First-principles data

Q: What does r²SCAN give for tetragonal LiMg4V3O12 (I-42d)?
A: The bulk elastic modulus is 116 GPa.

Task: estimate the r²SCAN+U result for Ba3VO5 (I4/mcm).
Answer: bulk elastic modulus 77 GPa

Task: estimate the r²SCAN result for Sc8RuAg2 (C2/m).
Answer: bulk elastic modulus 78 GPa

Q: What does r²SCAN give for cubic CrNi7 (Fm-3m)?
A: The bulk elastic modulus is 202 GPa.

Q: What does r²SCAN give for tetragonal Sr2Zn4Ga3Sn (P-4m2)?
A: The bulk elastic modulus is 57 GPa.

Q: What does r²SCAN give for monoclinic Mn4Al3 (C2/m)?
A: The bulk elastic modulus is 75 GPa.

Q: What does r²SCAN give for monoclinic LaMo2O7F (P2/c)?
A: The bulk elastic modulus is 64 GPa.

Task: estimate the r²SCAN result for rhombohedral BaAl2Sb2O7 (R32).
Answer: bulk elastic modulus 61 GPa

Q: What does r²SCAN give for orthorhombic Ca3Ag2Au (Cmmm)?
A: The bulk elastic modulus is 44 GPa.

Q: What does r²SCAN give for orthorhombic Nb3VB7 (Cmcm)?
A: The bulk elastic modulus is 284 GPa.

Q: What does r²SCAN+rVV10 give for monoclinic C6H10CdCl4N2 (P2_1/c)?
A: The bulk elastic modulus is 25 GPa.

Task: estimate the r²SCAN result for triclinic LiSrP3O9 (P-1).
Answer: bulk elastic modulus 50 GPa

Task: estimate the r²SCAN result for orthorhombic Fe3AuO (Cmcm).
Answer: bulk elastic modulus 161 GPa

Q: What does r²SCAN give for cubic CuZnSb (F-43m)?
A: The bulk elastic modulus is 87 GPa.

Task: estimate the r²SCAN result for CeRu4Sb12 (Im-3).
Answer: bulk elastic modulus 103 GPa
In the lab, it shows a bulk modulus of 96.6 GPa (filled skutterudite, single crystal, 4.2 K, ultrasonic phase comparison).

Task: estimate the r²SCAN result for monoclinic LaN2 (C2/c).
Answer: bulk elastic modulus 107 GPa

Q: What does r²SCAN+rVV10 give for tetragonal Ba2Au3GaSb4 (P-4m2)?
A: The bulk elastic modulus is 66 GPa.

Task: estimate the r²SCAN result for monoclinic Ni2InGe (P2_1/m).
Answer: bulk elastic modulus 124 GPa

Task: estimate the r²SCAN result for tetragonal Ba2Au4InGe3 (P-4m2).
Answer: bulk elastic modulus 72 GPa

Task: estimate the r²SCAN result for hexagonal Mo2Ga2C (P6_3/mmc).
Answer: bulk elastic modulus 166 GPa
In experiments on Mo2Ga2C (P63/mmc), the bulk modulus is 139 GPa (synchrotron X-ray diffraction in a diamond anvil cell).

Q: What does r²SCAN+rVV10 give for monoclinic Ba8Rh2Pt (C2/m)?
A: The bulk elastic modulus is 13 GPa.

Task: estimate the r²SCAN+U result for rhombohedral NiSiF6 (nickel hexafluorosilicate) (R-3).
Answer: bulk elastic modulus 44 GPa

Q: What does r²SCAN+U give for orthorhombic UOCl2 (Pbam)?
A: The bulk elastic modulus is 33 GPa.

Q: What does r²SCAN+rVV10 give for rhombohedral Y2SnTe (R-3m)?
A: The bulk elastic modulus is 58 GPa.

Task: estimate the r²SCAN result for hexagonal CaIn2P2 (P6_3/mmc).
Answer: bulk elastic modulus 60 GPa

Q: What does r²SCAN give for SrMgSn (P63mc)?
A: The bulk elastic modulus is 36 GPa.

Q: What does r²SCAN+rVV10 give for orthorhombic Eu2SnS4 (Pbam)?
A: The bulk elastic modulus is 64 GPa.

Task: estimate the r²SCAN result for monoclinic La2BiRhO6 (P2_1/c).
Answer: bulk elastic modulus 158 GPa

Q: What does r²SCAN give for orthorhombic V12CoSi3 (Pmmm)?
A: The bulk elastic modulus is 212 GPa.

Q: What does r²SCAN give for monoclinic CaSiO3 (calcium metasilicate) (C2/m)?
A: The bulk elastic modulus is 87 GPa.
Experimentally, CaSiO3 (perovskite, Pm-3m) has a bulk modulus of 246 GPa (298 K, extrapolated to zero pressure (unquenchable phase), K0' fixed at 4, XRD compression).

Q: What does r²SCAN+rVV10 give for monoclinic SrY5Te6 (C2/m)?
A: The bulk elastic modulus is 62 GPa.

Task: estimate the r²SCAN result for rhombohedral ZnP2N4 (R-3).
Answer: bulk elastic modulus 226 GPa